Simulation summary

With optB88-vdW, we obtain for the (10-10) surface of wurtzite GaN [P63mc] (11.2 Å film) an EA of 4.4 eV. Measurements on it find an electron affinity of 4.06 eV ((10-10) face, scanning tunnelling spectroscopy in vacuum).
Calculations on AlInBPAs2 [C2221, orthorhombic] with PBE yield a formation enthalpy of -0.1 eV atom⁻¹.